Calculated properties

Calculations on Pd8TeS (space group P-4) with DFT-PBEsol yield a calculated band gap of 0.00 eV.
With DFT-r2SCAN, we obtain for AlHf₄C₃ (space group P6₃/mmc) (+1% biaxial strain parallel to (11-20)) a lattice constant a of 3.303 Å, a lattice constant c of 25.14 Å, a density of 10.94 g/cm³, a mean distance to the nearest neighbour of 2.354 Å, a shortest distance from C to its first shell of neighbours of 2.225 Å and a longest distance from C to its first shell of neighbours of 2.401 Å.
Calculations on Sn5SiC4 (space group Cm) with OFR2 yield a calculated band gap of 0.00 eV.
With PET-OMat-S (machine-learned potential), we obtain for RuNiSrGe₂ (space group I-4m2) (-1.6% biaxial strain parallel to (100)) a volume of 18.5 Å³/atom.
With DFT-HSE06, we obtain for FeV₇ (space group I4/mmm) a volume of 12.5 Å³/atom.
As measured, TaNO (P21/c) at ambient pressure has a volume of 10.76 Å³/atom (diffraction). With DFT-HSE06, we obtain for baddeleyite-type TaNO (pressure: 15 GPa) a volume of 10.1 Å³/atom.
With DFT-r2SCAN, we obtain for Nb₅Te₄ (space group I4/m) (+3% axial strain in the [001] direction) a uniaxial stress, positive in tension of 0.259 GPa.
When LiH (Fm-3m) is measured, the Poisson's ratio is 0.089 (powder, ultrasonic pulse-echo), the longitudinal speed of sound is 10.15 km/s (polycrystal, 298 K, 7Li isotope, Voigt average of single-crystal constants, ultrasound), the transverse speed of sound is 6.83 km/s (polycrystal, 298 K, 7Li isotope, Voigt average of single-crystal constants, ultrasound) and the Debye temperature is 953 K (0 to 300 K, calorimetric, 7Li isotope, average over 0-300 K). Calculations on rock-salt LiH with DFT-r2SCAN yield a Poisson's ratio (Hill average) of 0.069, a longitudinal speed of sound in a polycrystal of 10.70 km/s, a transverse speed of sound in a polycrystal of 7.282 km/s and an elastic Debye temperature of 1173 K.
Calculations on Hf6Zn4CdSi (space group Cmmm) with PET-MAD-S 1.6 (machine-learned potential) yield a lowest optical phonon at the zone centre (negative if imaginary) of 72.25 cm⁻¹.
With PET-MAD-S 1.6 (machine-learned potential), we obtain for Bi₃Ca₃As₂PS₃ (space group Cm) a lowest optical phonon at the zone centre (negative if imaginary) of 53.48 cm⁻¹.
With GAM, we obtain for RuCr₂ (space group Fd-3m) (pressure: 4.5 GPa) a volume of 12.0 Å³/atom.
With DFT-HSE06, we obtain for PbSrCu₂Lu₂Te₆ (space group Amm2) a calculated band gap of 1.37 eV.
Calculations on CaPdSn (space group P21/c) with DFT-PBEsol yield a mean distance from the Sn site to its 4 nearest neighbours of 2.725 Å.
With SevenNet-0+D3(BJ) (machine-learned potential), we obtain for TiBa₂OS₃ (space group Immm) a lowest optical phonon at the zone centre (negative if imaginary) of -424.5 cm⁻¹.
With DFT-HSE06, we obtain for rhombohedral NbKO₃ (space group R3m) (under +1.5% shear between [11-20] and [1-100]) an electron effective mass of 0.74 m_e.
With DFT-PBEsol, we obtain for MnLiTl₂H₆ (space group P-3m1) a density of 6.830 g/cm³, a mean distance to the nearest neighbour of 1.873 Å and a longest distance from Tl to its first shell of neighbours of 2.780 Å.